DFT results

Mg3HgSe4 in R-3m
functional: r²SCAN
remark: doubtful
orientationally averaged electronic relative permittivity ε<sub>r</sub>,∞: 7.776
orientationally averaged refractive index in the long-wavelength limit: 2.789

tetragonal Cd<sub>4</sub>HgSe<sub>5</sub> in #82
functional: Stillinger-Weber (force field)
remark: without LO-TO splitting
top zone-centre optical mode: 254 cm^-1

wurtzite BP in P63mc, +0.8% uniaxial strain along [11-20]
functional: PET-OMat-S (machine-learned potential)
lowest optical phonon frequency at Γ (imaginary shown as negative): 213.5 cm^-1

orthorhombic CsIn<sub>3</sub>Br<sub>4</sub> in #65
functional: r²SCAN
lowest optical phonon frequency at Γ (imaginary shown as negative): -54.45 cm^-1
orientationally averaged electronic relative permittivity ε<sub>r</sub>,∞: 4.397
orientationally averaged refractive index in the long-wavelength limit: 2.097

hexagonal KYO<sub>2</sub> in #194
functional: r²SCAN+D3(BJ)-ATM
remark: without LO-TO splitting
top zone-centre optical mode: 524 cm^-1

orthorhombic Mg<sub>2</sub>Cd<sub>2</sub>HgSe<sub>5</sub> in #44
functional: r²SCAN
formation energy per atom: -0.94 eV per atom

rhombohedral In<sub>4</sub>As<sub>3</sub>Sb in #160, -0.5% biaxial strain in the (0001) plane
functional: N12
cell volume per atom: 29.5 A^3/atom

hexagonal Nb<sub>4</sub>B<sub>2</sub>SnO in #187
functional: HSE06
formation energy per atom: -0.86 eV per atom

tetragonal LiNaAl<sub>2</sub>S<sub>4</sub> in #82
functional: PBEsol
incompressibility: 41 GPa

cubic Y<sub>2</sub>AgSi in #225
functional: PBEsol
formation energy per atom: -0.51 eV per atom

Na3Ag3Sb2 in R-3m
functional: RS-DDH+SOC
computed energy gap: 0.57 eV

tetragonal CdCuOS in #129, +1.5% biaxial strain in the (100) plane
functional: PBEsol
remark: without LO-TO splitting
top zone-centre optical mode: 587 cm^-1

AlB2-type ScB<sub>2</sub>, +3% uniaxial strain along [0001]
functional: HSE06
lowest optical phonon frequency at Γ (imaginary shown as negative): 392.1 cm^-1

trigonal SrScPt<sub>2</sub>Ga<sub>2</sub> in #164
functional: SCAN+rVV10
N(E) within ~0.2 eV of E<sub>F</sub>: 0.522 states/eV per atom

trigonal CoAgSn<sub>2</sub> in #164
functional: PET-OMat-S (machine-learned potential)
formation energy per atom: -0.01 eV per atom

rhombohedral Ti<sub>4</sub>Mo in #166
functional: r²SCAN
phonon-limited in-plane resistivity ρ<sub>ab</sub> at room temperature: 52.06 micro-ohm cm
c-axis electron-phonon resistivity at room temperature: 45.64 micro-ohm cm
electron-phonon coupling constant λ: 0.560
conduction-electron mean free path at room temperature: 3.365 nm
expt.: Ti0.8Mo0.2 (alloy, Im-3m): resistivity 118 μΩ cm (298 K)

MgPb2S2Se in I4/mmm, at 4 GPa
functional: PBEsol
cell parameter a: 4.012 Å
c lattice constant: 16.90 Å
theoretical density: 7.105 g cm⁻³
mean nearest-neighbour (NN) spacing: 2.685 Å
shortest Mg–neighbor distance in the first coordination shell: 2.528 Å
maximum first-shell bond length around magnesium: 2.837 Å

monoclinic Mg<sub>3</sub>ZnSeTe<sub>3</sub> in #8, +1.5% biaxial strain in the (100) plane
functional: PET-OMAD-S (machine-learned potential)
strain energy E<sub>s</sub>: 2.930 meV/atom
average in-plane stress (tensile positive): 1.017 GPa

In2GeS in R-3m, on the lattice of In2SiS
functional: r²SCAN
remark: without LO-TO splitting
top zone-centre optical mode: 190 cm^-1

trigonal Zr<sub>3</sub>Se<sub>4</sub>Te<sub>2</sub> in #156
functional: r²SCAN+D3(BJ)
lowest optical phonon frequency at Γ (imaginary shown as negative): 20.17 cm^-1

trigonal Mg<sub>2</sub>TiO<sub>4</sub> in #164
functional: PBEsol+DMFT
largest screened d-shell local moment in the paramagnetic phase: 0.000 μ_B
largest equal-time local magnetic moment of any d shell: 1.225 μ_B

cubic PbS in #216
functional: WC
cell volume per atom: 34.9 A^3/atom
expt.: PbS (Fm-3m): volume 26.15 Å³/atom (diffraction)

In2GaAsPSb in Cm, +1.12% shear strain between [100] and [010]
functional: SOGGA
computed energy gap: 0.00 eV

Ta4AuSiC2 in P-6m2
functional: PBEsol
N(E) within ~0.2 eV of E<sub>F</sub>: 0.462 states/eV per atom
G<sub>Hill</sub>: 92.70 GPa
Hill-averaged Young's modulus: 245.8 GPa
C<sub>11</sub>: 325.8 GPa
C<sub>12</sub>: 155.5 GPa
C<sub>13</sub>: 207.5 GPa

orthorhombic Ti<sub>2</sub>NiB<sub>2</sub> in #65
functional: TM
remark: doubtful: it includes the strain energy of another functional's geometry
formation energy per atom: -0.82 eV per atom

rhombohedral SrHfF<sub>6</sub> in #166
functional: r²SCAN+D3(BJ)-ATM
cell volume per atom: 14.0 A^3/atom
expt.: SrHfF6 (P21/c): volume 15.94 Å³/atom (293 K, diffraction)

orthorhombic Al<sub>4</sub>AsSb<sub>3</sub> in #25
functional: PBEsol
lowest optical phonon frequency at Γ (imaginary shown as negative): 58.21 cm^-1

cubic Sr<sub>3</sub>MgN in #221
functional: SOGGA
incompressibility: 36 GPa

trigonal BaSr<sub>2</sub>TiSn<sub>2</sub>O<sub>9</sub> in #156
functional: r²SCAN
orientationally averaged electronic relative permittivity ε<sub>r</sub>,∞: 4.413
orientationally averaged refractive index in the long-wavelength limit: 2.101
birefringence (n<sub>e</sub> − n<sub>o</sub>): -0.013

Ti2Pd2Ni2InAl in P-4m2
functional: PBEsol
lowest optical phonon frequency at Γ (imaginary shown as negative): 73.24 cm^-1

trigonal Zr<sub>2</sub>SSe<sub>2</sub>Te in #156
functional: rVV10
formation energy per atom: -1.29 eV per atom

tetragonal Ag<sub>2</sub>ScInS<sub>4</sub> in #82, +2.4% shear strain between [001] and [100]
functional: r²SCAN+D3(BJ)
strain energy E<sub>s</sub>: 0.620 meV/atom
shear stress: 0.347 GPa